First-principles data

At the DFT (r2SCAN) level, orthorhombic silver sulphate [Fddd] shows a V/N of 13.7 Å^3/atom. Measurements on Ag2SO4 (Fddd) find a volume of 13.40 Å³/atom (diffraction).
According to DFT (r2SCAN), Li2BiSbO6 [P222_1] has a V/N of 11.5 Å^3/atom.